Calculated properties

| compound | symmetry | system | theory | mean atomic volume [A^3/atom] | observed |
|---|---|---|---|---|---|
| rhombohedral lithium hydride (LiH) | R3m | -3% biaxial strain in the (0001) plane | BEEF-vdW | 8 | unstrained LiH (Fm-3m): volume 8.16 Å³/atom (diffraction) |
| trigonal gallium aluminum arsenide (Ga2AlAs3) | P3m1 | at 2 GPa | GGA-PBEsol | 22 | - |
| scheelite yttrium niobate | - | - | r²SCAN | 12 | YNbO4 (C2/c): volume 12.22 Å³/atom (diffraction) |
| rhombohedral Ge5SSe3Te | R3m | -0.5% biaxial strain in the (0001) plane | HSE06 | 24 | - |
| Ba2Sn3O8 | C2/m | -1.5% biaxial strain in the (001) plane | r²SCAN | 16 | - |
| trigonal cadmium mercury zinc telluride (Cd3HgZn2Te6) | P3m1 | - | Stillinger-Weber (force field) | 32 | - |
| orthorhombic intermetallic NbRuPdCu | Pmmm | - | HSE06 | 14 | - |
| monoclinic S4SnTe | P2/m | - | r2SCAN+rVV10+SOC | 24 | - |